Computed values

PBE predicts that IrPtO4 (Cmmm, no. 65) (uniaxial strain ε = -1% along [100]) has a lattice constant a of 6.370 Å, a lattice constant b of 6.470 Å, a lattice constant c of 3.224 Å, a density of 11.28 g/cm³, a mean distance to the nearest neighbour of 1.984 Å and a shortest distance from O to its first shell of neighbours of 1.982 Å.
PBE+U gives Na11Li3Ni2O9 (P1) a lattice constant a of 6.470 Å, a lattice constant b of 6.487 Å and a lattice constant c of 9.142 Å.
PBEsol gives Te11Se (C2, no. 5) ((001)-plane biaxial strain: +2%) a lattice constant a of 14.99 Å, a lattice constant b of 8.496 Å, a lattice constant c of 6.022 Å, a density of 6.426 g/cm³, a mean distance to the nearest neighbour of 2.842 Å and a shortest distance from Te to its first shell of neighbours of 2.689 Å.
PBE gives CuGaAsCl (I212121, no. 24) ((100)-plane biaxial strain: -2.4%) a lattice constant a of 5.933 Å, a lattice constant b of 5.815 Å, a lattice constant c of 10.50 Å, a density of 4.468 g/cm³, a mean distance to the nearest neighbour of 2.402 Å and a shortest distance from Ga to its first shell of neighbours of 2.405 Å.
PBEsol gives MgTi4O8 (R-3m, no. 166) ((0001)-plane biaxial strain: +0.5%) a lattice constant a of 5.985 Å, a lattice constant c of 14.03 Å, a density of 3.936 g/cm³, a mean distance to the nearest neighbour of 1.999 Å, a shortest distance from Mg to its first shell of neighbours of 2.145 Å and a longest distance from Mg to its first shell of neighbours of 2.145 Å.
PBEsol gives ordered Mg0.375Zn0.625S0.875Se0.125 (P3m1, no. 156) a lattice constant a of 3.884 Å, a lattice constant c of 25.48 Å, a density of 3.507 g/cm³ and a mean distance to the nearest neighbour of 2.355 Å.
PBEsol gives cubic cesium antimonide (pressurized to 0.5 GPa) a lattice constant a of 8.929 Å, a density of 4.856 g/cm³, a mean distance to the nearest neighbour of 3.866 Å, a shortest distance from Cs to its first shell of neighbours of 3.866 Å, a longest distance from Cs to its first shell of neighbours of 3.866 Å and a change in volume of -3.761 %. Experimentally, Cs3Sb (Fm-3m) at ambient pressure has a = 9.128 Å (powder). Experimentally, Cs3Sb (cubic, Fm-3m) at ambient pressure has a density of 4.4 g/cm³.
PBE predicts that Co8Si3Ge (Pm) (+0.5% biaxial strain in the (001) plane) has a lattice constant a of 4.955 Å, a lattice constant b of 3.755 Å, a lattice constant c of 7.058 Å, a density of 7.945 g/cm³, a mean distance to the nearest neighbour of 2.322 Å and a shortest distance from Ge to its first shell of neighbours of 2.341 Å.